Computed values

Be1 Cl1 F1 in Cmc21 | r2SCANh | calculated band gap: 8.25 eV
Cl7 Co2 Cs3 O4 in Cmm2 | r2SCAN+U+rVV10 | lead of parallel spins over the best other order: -3 meV per magnetic atom
SrScCl5 in P-1 | DFT (r2SCAN) | net moment: 0.00 μB per atom
Ca2 Cr1 O3 in Immm | hybrid DFT (HSE06) | calculated least direct gap: 2.79 eV | density: 3.89 g/cm³ | energy above competing phases: 39 meV/atom
Na1 P1 Zn1 in P63/mmc | hybrid DFT (HSE06) | calculated least direct gap: 1.86 eV | density: 3.26 g/cm³ | energy above competing phases: -88 meV/atom
ThCr2Si2-type BaCo2As2 | DFT (r2SCAN) | volume: 19.8 Å³ per atom
Ni2 Si1 Th1 in R-3m | DFT (r2SCAN) | energy of formation: -0.71 eV per atom
Li2 O9 S1 V2 in Cc | r2SCAN+U | density: 2.65 g/cm³ | energy above competing phases: 65 meV/atom
CaThF5 in P212121 | DFT (r2SCAN) | largest atomic moment: 0.20 μB | magnetisation: 0.00 T | lead of parallel spins over the best other order: -1 meV per magnetic atom
B6 Be1 Na1 in R-3m | DFT (PBE) | energy of formation: 0.21 eV per atom
Cl1 Ge2 Si7 in R-3m, start: r²SCAN | GW (G0W0 from r2SCAN) | calculated band gap: 1.39 eV
CsIrSe2 in R-3m | DFT (PBE) | volume: 26.0 Å³ per atom
TeO2 in P21/c | hybrid DFT (HSE06) | calculated least direct gap: 3.34 eV [experimental value: TeO2 (alpha-TeO2 (paratellurite), P41212): smallest direct gap 3.79 eV (powder, diffuse reflectance spectroscopy)]
Rb3AlAs2 in Ibam | hybrid DFT (HSE06) | calculated least direct gap: 1.03 eV
MgCd2ZnS4 in I-4 | DFT (r2SCAN) | volume: 23.1 Å³ per atom
Cu4 Gd3 Ge4 in Immm | DFT (r2SCAN) (remark: the magnetic order is undecided) | net moment: 0.00 μB per atom